Calculated properties

Compound & Symmetry & Case & observed & Functional & Remark & Result \\
\hline
BaPd2P2 & P4/mmm & at 0.5 GPa & - & PBEsol & - & mean atomic volume 20 Å3/atom \\
aluminum hafnium zirconium carbide Al$_{4}$HfZrC$_{5}$ & R3m & - & - & PET-MAD-S 1.6 (machine-learned potential) & - & lowest ω$_{opt}$(Γ) (< 0 if imaginary) 101.7 cm-1 \\
As2 In3 P1 & Imm2 & - & - & GFN1-xTB (tight binding) & - & θ$_{D}$ from elastic constants 201.7 K \\
tetragonal CsAuCl$_{3}$ perovskite & - & uniaxial [001] strain of +2.4% & unstrained CsAuCl3 (I4/mmm): volume 30.49 Å³/atom (diffraction) & PBE & - & mean atomic volume 34 Å3/atom \\
CoFe & Pm-3m & +2% uniaxial strain along [111] & unstrained CoFe (wairauite, Pm-3m): density 8.23 g/cm³ (calculated from X-ray cell); unstrained CoFe (CsCl type (B2), Pm-3m): a = 2.855 Å & PBEsol & - & a-axis lattice constant 2.808 Å; volumetric mass density 8.613 g/cm^3; ⟨d$_{NN}$⟩ 2.418 Å; shortest bond length from Co to its first coordination sphere 2.418 Å; maximum distance from Co to its first-shell neighbors 2.471 Å; average lateral strain -0.442 % \\
ordered NaMg$_{0.5}$Zn$_{0.5}$ & P6$_{3}$/mmc & keeping the Na$_{2}$MgCd lattice & - & LDA & - & ⟨d$_{NN}$⟩ 3.005 Å; Zn-site bond length averaged over the 11 nearest neighbours 3.163 Å \\
B1 titanium carbide & - & under 7.5 GPa & TiC (Fm-3m) at ambient pressure: volume 10.13 Å³/atom (diffraction) & GFN1-xTB (tight binding) & - & mean atomic volume 10 Å3/atom \\
Zn6B2C3O3 & Pmm2 & - & - & PBE & - & volumetric mass density 4.984 g/cm^3; ⟨d$_{NN}$⟩ 1.763 Å; a-axis lattice constant 3.034 Å; b lattice parameter 6.535 Å; length of lattice vector c 8.368 Å; mean first-shell distance at the Zn site 2.222 Å \\
Na2Bi2Te3Se & Imm2 & - & - & LDA & - & mean atomic volume 29 Å3/atom \\
ZrPtSi & Pnma & - & - & PBE & - & bulk modulus 184 GPa \\
As1 Cd1 Cl1 Mn1 & R3m & under biaxial strain of -2% in the (10$\bar{1}$0) plane & - & PBE & not the ground state & mean atomic volume 27 Å3/atom \\
niobium disulfide & P6$_{3}$/mmc & keeping the NbSe$_{2}$ lattice & unstrained NbS2 (phase not stated): bulk modulus 57 GPa & r²SCAN+D3(BJ) & - & bulk modulus 24 GPa \\
Mg5Zn2O7 & Immm & - & - & vdW-DF-cx & - & formation enthalpy -2.5 eV per atom \\
ordered Sn$_{0.5}$Ge$_{0.25}$Si$_{0.25}$O$_{2}$ & Cmm2 & uniaxial [001] strain of -1.5% & - & PBE+D3(BJ) & - & energy difference ΔE with respect to the unstrained lattice 2.782 meV per atom; uniaxial stress (+ tensile, − compressive) -5.702 GPa \\
TiHf2Si6 & C222 & on the lattice of TiTa2Si6 & - & r2SCAN & - & calculated E$_{g}$ 0.0 eV \\
inverse spinel Mg2SnO4 & Imma & +1.5% shear strain between [010] and [001] & - & HSE06@PBE & - & calculated direct band gap 4.157 eV \\
ordered In$_{0.5}$Ga$_{0.25}$Sc$_{0.25}$N & P3m1 & keeping the In$_{2}$GaAlN$_{4}$ lattice & - & PBEsol & - & ⟨d$_{NN}$⟩ 2.005 Å; Sc-site bond length averaged over the 4 nearest neighbours 2.033 Å \\
Zn2SSe & P3m1 & -1.5% uniaxial strain along [11-20] & - & PET-OMat-S (machine-learned potential) & - & energy difference ΔE with respect to the unstrained lattice 1.244 meV per atom; uniaxial stress (+ tensile, − compressive) -1.243 GPa \\
nickel antimonide & F$\bar{4}$3m & - & NiSb (P63/mmc): volume 17.22 Å³/atom (diffraction) & LDA & - & mean atomic volume 22 Å3/atom \\
cobalt hafnium silicide Co$_{2}$HfSi$_{2}$ & I4/mmm & - & - & PBEsol & - & near-Fermi-level density of states (DOS, window half-width ≈ 0.2 eV) 0.507 states/eV per atom \\
Ni2Si & Fm-3m & - & - & PBEsol & - & near-Fermi-level density of states (DOS, window half-width ≈ 0.2 eV) 0.713 states/eV per atom; Fermi velocity averaged over the Fermi surface 4.319 10⁵ m/s \\
Ta2O5 & Pmmn & +1.5% uniaxial strain along [001] & - & revPBE & - & m$_{e}$* 0.47 m_e \\
tungsten titanium telluride WTiTe$_{4}$ & Cm & - & - & PET-MAD-S 1.6 (machine-learned potential) & doubtful: it includes the strain energy of another functional's geometry & formation enthalpy -0.4 eV per atom \\
ordered Ge$_{0.3}$Si$_{0.7}$ & R3m & - & - & PBE & - & m$_{e}$* 0.28 m_e \\